Calculated properties

compound & space group & expt. & method & average volume per atom [Å³ per atom] \\
\hline
GeN$_{2}$Zn & #160 & GeN2Zn (Pna21): volume = 11.40 Å³/atom (diffraction) & RPBE & 12 \\